CdZn$_{3}$S$_{3}$Se in #156, +4.5% biaxial strain in the (0001) plane by PET-OMat-S (machine-learned potential) => E(ε) − E(0) 30.62 meV per atom, half-trace of the in-plane stress tensor (compression negative) 4.526 GPa
GeO$_{2}$ in #9 by DFT-PBE => calculated direct band gap 3.345 eV; vs experiment: GeO2 (rutile, P42/mnm): band gap = 4.68 eV (10 K, optical absorption)